Computed values

## iron tantalum niobium sulfide (FeTaNbS6) [P1]
HSE06+D3 results
incompressibility: 45 GPa

## CuAu-ordered CuInS2 [P-4m2]
PET-OMat-S+D3(BJ) (machine-learned potential) results
incompressibility: 73 GPa
measured: CuInS2 (I-42d): bulk modulus 75 GPa

## beryllium cadmium selenide (Be2CdSe3) [Fdd2]
PET-OMAD-S+D3(BJ) (machine-learned potential) results
incompressibility: 70 GPa

## TaMo10 intermetallic [C2/m]
EAM (force field) results
incompressibility: 260 GPa

## Y3GeTe2 [Immm]
GGA-PBEsol results
incompressibility: 68 GPa

## rhombohedral BiI3
r²SCAN+D3(BJ) results
incompressibility: 11 GPa
measured: bulk modulus 14 GPa (trigonal layered R-3, synchrotron XRD in diamond anvil cell)

## BaEuH2Cl2 [Imma]
GGA-PBEsol results
incompressibility: 40 GPa

## TaV2Co5 intermetallic [I4/mmm]
MACE-MPA-0 (machine-learned potential) results
incompressibility: 190 GPa

## Ti4InGeC2 [P-6m2]
GGA-PBEsol results
incompressibility: 152 GPa

## indium aluminum chloride (InAlCl6) [C2]
rVV10 results
incompressibility: 20 GPa

## Hf4Ni4Al2SbAs [I-4]
r²SCAN results
incompressibility: 142 GPa

## Fe2CoNi2 intermetallic [R-3m]
EAM (force field) results
incompressibility: 152 GPa